Formula, Symmetry, Theory, Volume per atom [Å^3/atom], lab value
dicesium sodium yttrium hexachloride, Fm-3m, r2SCAN meta-GGA, 31.0, volume = 30.97 Å³/atom (diffraction)
orthorhombic antiperovskite Ca3AsN, -, r²SCAN+rVV10, 21.1, volume = 21.45 Å³/atom (diffraction)